Formula	Space group	Case	Method	Remark	Result	lab value
CuO	P42/mmc, no. 131	[001]–[100] shear strain: +4.5%	HSE	doubtful	calculated lowest direct band-gap energy E_dir 1.102 eV	-
4Hb-TaS2	-	+1.5% equibiaxial strain in (0001)	LDA+SOC	-	DOS near E_F (about ±0.4 eV) 0.558 states/eV per atom	-
HgPt6Fe	P4/mmm, no. 123	-	SevenNet-l3i5 (machine-learned potential)	without LO-TO splitting	highest-frequency Γ mode without LO–TO splitting 201 cm⁻¹	-
CuRb5O2Te	P4/mmm, no. 123	-	SevenNet-0 (machine-learned potential)	-	bulk modulus B_0 21 GPa	-
Ni4Pt3	R3, no. 146	-	HSE	-	frequency of the lowest Γ-point optical mode (negative values denote imaginary frequencies) -266.9 cm⁻¹	-
PbLu3C	Pm-3m, no. 221	-	GGA-PBEsol	-	DOS near E_F (about ±0.2 eV) 0.423 states/eV per atom; shear modulus (VRH average) 69.51 GPa; polycrystalline Young's modulus (Hill) 166.3 GPa; second-order elastic constant C11 201.6 GPa; second-order elastic constant C12 36.11 GPa; second-order elastic constant C44 61.88 GPa	-
Al3Ru2	I4/mmm, no. 139	-1.5% equibiaxial strain in (001)	r²SCAN	-	cell volume per atom 13.3 A^3/atom	-
ScMn2	Fd-3m	-	MACE-MPA-0 (machine-learned potential)	-	polycrystalline longitudinal sound velocity 5.773 km/s; isotropic aggregate V_S 2.669 km/s; θ_D from elastic constants 370.1 K	-
SnIn2CdAs3P	Cc, no. 9	-	PBEsol+D3(BJ)	doubtful: it includes the strain energy of another functional's geometry	energy per atom referenced to the Cm-ordered phase with 67% unlike pairs 12.47 meV/atom	-
TiSiO4	Pmmm, no. 47	-1% equibiaxial strain in (001)	GGA-PBEsol	-	ΔE vs. the undeformed cell 4.313 meV/atom; average of the two in-plane principal stresses (tension taken as positive) -7.206 GPa	-
SrNa2S2	P-3m1	-	PET-OMAD-S (machine-learned potential)	-	bulk modulus B_0 38 GPa	-
Al2CuNi	Imm2, no. 44	+1% equibiaxial strain in (001)	r²SCAN	-	cell volume per atom 12.8 A^3/atom	-
PtEuGe3	I4mm, no. 107	-	GGA-PBEsol	-	calculated density 9.568 g/cm^3; mean nearest-neighbour (NN) spacing 2.609 Å; unit-cell edge length a 4.439 Å; length of lattice vector c 9.953 Å; average distance from the Pt site to its 5 nearest neighbors 2.464 Å	a = 4.463, c = 10.062 Å (293 K, diffraction)
SnH8	I-4m2, no. 119	at 1 GPa	vdW-DF	doubtful	hole effective mass (harmonic mean over directions) 2.422 m0	-
LaInTeSe	R3m	on the lattice of SmInTeSe	GGA-PBEsol	-	mean nearest-neighbour (NN) spacing 3.049 Å; average distance from the La site to its 6 nearest neighbors 3.047 Å	-
Pd3V	Pm-3m, no. 221	++−− spin pattern	WC	-	DOS near E_F (about ±0.4 eV) 1.196 states/eV per atom; largest atomic spin magnetic moment 1.164 μ_B; energy relative to the ferromagnetically initialized solution 85.31 meV per V atom	-
C31H16Br2N9	P-1, no. 2	-	PET-OMAD-S+D3(BJ) (machine-learned potential)	-	cell volume per atom 11.6 A^3/atom	volume = 12.22 Å³/atom (293 K, diffraction)
ordered Na2Li2Hf0.5Ti0.5O4	P-1, no. 2	-	MACE-MPA-0 (machine-learned potential)	without LO-TO splitting	highest-frequency Γ mode without LO–TO splitting 616 cm⁻¹	-
Zr8Fe3Pt	C222	+2.4% shear strain between [001] and [010]	r²SCAN	-	DOS near E_F (about ±0.4 eV) 0.967 states/eV per atom; ΔE vs. the undeformed cell 0.501 meV/atom; shear stress 0.338 GPa	-
Zn2PbSeTe2	P3m1, no. 156	-	r²SCAN	-	hole effective mass (harmonic mean over directions) 0.392 m0	-
PdTiSc2	P4/mmm, no. 123	cell parameters taken from Sc2ZrPd	MACE-MPA-0 (machine-learned potential)	-	second-order elastic constant C44 34.08 GPa; ν_VRH 0.337; polycrystalline longitudinal sound velocity 4.160 km/s; isotropic aggregate V_S 2.061 km/s; θ_D from elastic constants 251.2 K	-
Ta5W4Mo	P4/mmm	-	optB88-vdW	doubtful: it includes the strain energy of another functional's geometry	formation energy per atom -0.12 eV/atom	-
ZrAlGe	Cmcm	-	MS2	doubtful: it includes the strain energy of another functional's geometry	formation energy per atom -0.62 eV/atom	-
CdLiI3	C2/m, no. 12	-1.6% uniaxial strain parallel to [100]	r2SCAN+D3(BJ)	-	cell volume per atom 36.4 A^3/atom	-
L21-AlNi2Ti	-	+0.8% equibiaxial strain in (001)	r²SCAN	-	calculated density 6.346 g/cm^3; mean nearest-neighbour (NN) spacing 2.538 Å; shortest Al nearest-neighbour distance 2.538 Å; largest Al–ligand distance in the first coordination shell 2.538 Å; lattice strain perpendicular to the (001) planes -0.933 %	unstrained AlNi2Ti (DO3, Fm-3m): density = 6.38 g/cm³
BiNaCl6	R-3m, no. 166	-	HSE	-	cell volume per atom 34.4 A^3/atom	-
SnPb4STe4	I4/mmm, no. 139	-1.6% uniaxial strain parallel to [001]	GGA-PBEsol	-	cell volume per atom 31.2 A^3/atom	-
PtSe2	R-3m, no. 166	-	PET-MAD-S 1.6 (machine-learned potential)	doubtful: it includes the strain energy of another functional's geometry	formation energy per atom -0.46 eV/atom	-
AlFe2B2 MAB phase	-	+1.2% uniaxial strain parallel to [100]	MS-PBEl	-	magnetic moment 0.57 μB/atom	unstrained AlFe2B2 (Cmmm): saturation moment per atom = 0.48 μB (2 K, saturation magnetisation)
AgCr2Se4	Fd-3m, no. 227	++−− spin pattern	BEEF-vdW	-	largest atomic spin magnetic moment 2.857 μ_B; total energy with respect to the solution started from parallel spins 108.1 meV per Cr atom	-
CsClF6	R-3m, no. 166	-	SevenNet-0 (machine-learned potential)	-	bulk modulus B_0 14 GPa	-
C20H14S2	P21/c, no. 14	at 1 GPa	DD-RSH-CAM	-	calculated lowest direct band-gap energy E_dir 2.501 eV	-